- Al2NP (space group R3m), +2% uniaxial strain along [1-100]: GGA-PBEsol (remark: without LO-TO splitting) highest zone-center phonon 639 cm⁻¹
- L12 PdAu3: GGA-PBEsol (remark: without LO-TO splitting) highest zone-center phonon 174 cm⁻¹
- CoRuNi2 (space group C2/m, monoclinic): PET-OMat-S (machine-learned potential) (remark: without LO-TO splitting) highest zone-center phonon 263 cm⁻¹
- tetragonal WSi2 (space group I4/mmm), -2.25% uniaxial strain along [100], other dimensions held: PET-OMAD-S (machine-learned potential) (remark: without LO-TO splitting) highest zone-center phonon 430 cm⁻¹; vs observed: WSi2 (I4/mmm): highest zone-centre phonon 450 cm⁻¹ (film, Raman scattering)